Simulation summary

Q: What does DFT-r2SCAN give for tin monophosphide in I4mm, tetragonal?
A: The net moment is 0.00 μB/atom.

Task: estimate the DFT-r2SCAN result for TiAuAl in P63/mmc, hexagonal.
Answer: energy of formation -0.56 eV/atom

Q: What does DFT-PBEsol give for IrGaSn in F-43m, cubic?
A: The net moment is 0.00 μB/atom.

Q: What does DFT-HSE06 give for La3Fe2H13 in R3m, rhombohedral?
A: The calculated least direct gap is 2.99 eV.

Q: What does DFT-PBE give for a (01-12)-oriented surface of Ba2As in P-3m1, trigonal?
A: The surface energy is 0.27 J/m2.

Q: What does HSE06+D3 give for SrPb2O2Cl2 in C2/m, monoclinic?
A: The calculated least direct gap is 3.45 eV, the density is 6.18 g/cm³ and the energy above competing phases is 33 meV/atom.

Q: What does VASP (PBEsol) give for MoS2:Nb ([Nb] = 10^19.4 cm⁻³, growth temperature 1100 °C, anion share 0.7)?
A: The log10 of the holes per cm³ is 18.90, the acceptor level is 0.0980 eV, the log10 of the solubility per cm³ is 20.90 and the supersaturation is -0.927 eV.

Q: What does DFT-r2SCAN give for Zr2AsTe2 in R-3m, rhombohedral?
A: The volume is 27.1 Å³/atom.

Q: What does r2SCAN+rVV10 give for the (111) surface of Rb2LiTlCl6 in Fm-3m?
A: The semilocal ionisation energy is 7.05 eV and the semilocal electron affinity is 4.94 eV.

Task: estimate the DFT-r2SCAN result for ThTc2B2 in Fddd, orthorhombic (remark: the magnetic order is undecided).
Answer: largest atomic moment 0.19 μB, magnetisation 0.08 T, size of the spin polarisation at Fermi level 22 % and lead of parallel spins over the best other order 2 meV per magnetic atom

As measured, UN2 (face-centred cubic, Fm-3m) has a density of 11.73 g/cm³.
Q: What does r2SCAN+rVV10 give for uranium dinitride in Fm-3m, cubic (nonmagnetic calculation)?
A: The density is 12.20 g/cm³ and the cohesive energy is 6.82 eV/atom.

Q: What does DFT-r2SCAN give for UZrSi in P4/nmm, tetragonal?
A: The volume is 19.3 Å³/atom.

Q: What does PBE0 give for Li2Ca2O3 in R-3m?
A: The energy of formation is -2.52 eV/atom.

Task: estimate the PBE phonon scattering with HSE06-matched bands in an energy-diffusion equation result for an Al3InAsP3 region 0.7 µm thick with a doping level of 1 × 10¹⁵ cm⁻³.
Answer: electrons' drift velocity at breakdown 0.625 10⁷ cm/s

Q: What does r2SCAN+U give for barium hexafluoronickelate(IV) in R-3m, rhombohedral?
A: The energy of formation is -2.69 eV/atom.

Q: What does rev-vdW-DF2 give for Ac2BiI2 in P-3m1, trigonal?
A: The volume is 43.3 Å³/atom.

Q: What does the study of a defect (r2SCAN, against HSE06's band edges) give for a substitutional beryllium impurity at the boron site in boron arsenide in R3m, rhombohedral?
A: The defect's formation energy in mid-gap, under the growth that favours it is 0.20 eV.

Q: What does VASP (PBEsol) give for a solid solution of 5% Ge in Si grown at 580 °C and containing 10^16.1 In dopant atoms per cm³ (remark: in holes, at the solubility limit)?
A: The log10 of the doping limit per cm³ is 16.28.

Q: What does DFT-r2SCAN give for Li2Ba2LaP2 in R-3m, rhombohedral?
A: The largest atomic moment is 0.13 μB, the magnetisation is 0.07 T and the size of the spin polarisation at Fermi level is 19 %.

Task: estimate the DFT-r2SCAN result for Li3GdSi2 in P-3m1, trigonal.
Answer: largest atomic moment 7.12 μB, magnetisation 0.00 T, size of the spin polarisation at Fermi level 0.0 % and lead of parallel spins over the best other order -13 meV per magnetic atom

In experiments on InS (Pnnm), the band gap is 2.11 eV (orthorhombic, single crystal, 10 K, optical absorption).
Q: What does r2SCAN+rVV10 give for orthorhombic indium monosulfide in Pnnm, orthorhombic?
A: The calculated band gap is 1.41 eV.

Q: What does DFT-HSE06 give for Li3SrAlO4 in P1, triclinic?
A: The calculated least direct gap is 5.85 eV.

Q: What does DFT-PBE give for Ta2Sn2C in R-3m, rhombohedral?
A: The volume is 19.3 Å³/atom.

Task: estimate the r2SCAN+rVV10 result for Al4GeAs2I2 in I-4m2, tetragonal.
Answer: volume 27.7 Å³/atom